DFT results

cubic HgCsCl3 (No. 221) by DFT-LDA => Poisson's ratio (Hill average) 0.336, longitudinal speed of sound in a polycrystal 3.497 km/s, transverse speed of sound in a polycrystal 1.738 km/s, elastic Debye temperature 190.1 K
Pt3Hf (No. 221), keeping the CrPt3 lattice by rev-vdW-DF2 => Poisson's ratio (Hill average) 0.310, longitudinal speed of sound in a polycrystal 5.266 km/s, transverse speed of sound in a polycrystal 2.765 km/s, elastic Debye temperature 375.6 K
cubic SrMoO3 (Pm-3m) by GGA-PBEsol => Poisson's ratio (Hill average) 0.310, longitudinal speed of sound in a polycrystal 7.151 km/s, transverse speed of sound in a polycrystal 3.751 km/s, elastic Debye temperature 540.6 K; vs measured: Debye temperature = 510 K (polycrystal, 89% dense, from elastic constants, ultrasonic pulse-echo sound speeds)
NbCoCu4 (F-43m) by r²SCAN => Poisson's ratio (Hill average) 0.333, longitudinal speed of sound in a polycrystal 5.664 km/s, transverse speed of sound in a polycrystal 2.837 km/s, elastic Debye temperature 410.9 K
In2Se (indium(I) selenide) (No. 224) by SOGGA11 => Poisson's ratio (Hill average) 0.396, longitudinal speed of sound in a polycrystal 2.247 km/s, transverse speed of sound in a polycrystal 0.931 km/s, elastic Debye temperature 79.20 K
gamma-copper(I) bromide (No. 216) by r²SCAN => Poisson's ratio (Hill average) 0.392, longitudinal speed of sound in a polycrystal 3.520 km/s, transverse speed of sound in a polycrystal 1.487 km/s, elastic Debye temperature 176.9 K; vs measured: longitudinal speed of sound = 3.33 km/s (single crystal, low temperature, resonant Brillouin scattering), Debye temperature = 207 K (300 K)
Ag3PSe4 (P-43m) by SG4 => Poisson's ratio (Hill average) 0.415, longitudinal speed of sound in a polycrystal 3.493 km/s, transverse speed of sound in a polycrystal 1.333 km/s, elastic Debye temperature 155.4 K
SnCaS3 (No. 221), P = 12 GPa by r²SCAN => Poisson's ratio (Hill average) 0.335, longitudinal speed of sound in a polycrystal 6.645 km/s, transverse speed of sound in a polycrystal 3.313 km/s, elastic Debye temperature 398.8 K
TiB12 (No. 225) by r²SCAN => Poisson's ratio (Hill average) 0.174, longitudinal speed of sound in a polycrystal 12.77 km/s, transverse speed of sound in a polycrystal 8.017 km/s, elastic Debye temperature 1336 K
Mg2C (dimagnesium carbide) (No. 225) by optB86b-vdW => Poisson's ratio (Hill average) 0.159, longitudinal speed of sound in a polycrystal 9.063 km/s, transverse speed of sound in a polycrystal 5.770 km/s, elastic Debye temperature 795.8 K
IrNb3 (No. 223) by r²SCAN => Poisson's ratio (Hill average) 0.296, longitudinal speed of sound in a polycrystal 5.778 km/s, transverse speed of sound in a polycrystal 3.109 km/s, elastic Debye temperature 401.6 K; vs measured: Debye temperature = 377 K (calorimetric, specific heat)
AlIrTiCa (No. 216) by GGA-PBEsol => Poisson's ratio (Hill average) 0.328, longitudinal speed of sound in a polycrystal 5.090 km/s, transverse speed of sound in a polycrystal 2.577 km/s, elastic Debye temperature 337.6 K